TiMo2SiC2 [P63/mmc] by PET-OMAD-S (machine-learned potential) → volume 11.5 Å³ per atom
NbB4 [C2/m] by r²SCAN → volume 9.1 Å³ per atom
ThOI2 [Cm] by BEEF-vdW → volume 31.1 Å³ per atom
thallous hexafluorophosphate (TlPF6) [R-3m], under biaxial strain of -0.8% in the (0001) plane by LDA → volume 13.2 Å³ per atom; vs lab value: unstrained TlPF6 (Pa-3): volume 15.64 Å³/atom (diffraction)
IrDySi3 [I4mm], uniaxial strain ε = +1% along [100] by PBEsol → volume 16.9 Å³ per atom
Ag5Ba [F-43m] by HSE06 → volume 22.6 Å³ per atom; vs lab value: Ag5Ba (P6/mmm): volume 22.42 Å³/atom (diffraction)
Ga3AlN4 [P-43m] by MACE-MPA-0 (machine-learned potential) → volume 11.4 Å³ per atom
Rh3Y2Si [R-3m] by r2SCAN+SOC → volume 17.2 Å³ per atom
hafnium(IV) selenide (HfSe2) [Pbca] by PBEsol → volume 21.8 Å³ per atom
AgZnSO4F [C2/c] by BEEF-vdW → volume 13.0 Å³ per atom
Al8Zr3Lu [P3m1] by r²SCAN → volume 17.9 Å³ per atom
Ti6O [P-31m], under biaxial strain of +1% in the (11-20) plane by r²SCAN → volume 15.4 Å³ per atom; vs lab value: unstrained Ti6O (P-31m): volume 15.43 Å³/atom (diffraction)
yttrium oxide iodide (YOI) [R-3m] by HSE06+D3(BJ) → volume 22.4 Å³ per atom
HfTiNbN3 [I4mm] by PBEsol → volume 10.5 Å³ per atom
Li5Na3Te4 [P-43m] by r²SCAN → volume 26.6 Å³ per atom
AcNaSeTe [R3m] by PBEsol → volume 32.5 Å³ per atom
alpha-germanium(II) telluride by MS0 → volume 26.2 Å³ per atom; vs lab value: GeTe (Fm-3m): volume 27.27 Å³/atom (diffraction)
Cu2Zr3 [I4/mmm], at 4 GPa by PBEsol → volume 17.3 Å³ per atom
AlZr4Ge [I422] by r²SCAN → volume 20.5 Å³ per atom
BeCs4As2 [R-3m] by r²SCAN → volume 43.6 Å³ per atom
NiAs-type niobium(II) sulfide [P6_3/mmc], under biaxial strain of -3% in the (10-10) plane by vdW-DF3-opt1 → volume 14.9 Å³ per atom; vs lab value: unstrained NbS (P63/mmc): volume 15.42 Å³/atom (diffraction)
Ca3Cd2Al [P4/mmm] by r2SCAN+SOC → volume 27.0 Å³ per atom
NbZr2N [P6_3/mmc] by HSE06 → volume 16.7 Å³ per atom
MgZn2O3 [P3m1] by PET-OMAD-S+D3(BJ) (machine-learned potential) → volume 11.6 Å³ per atom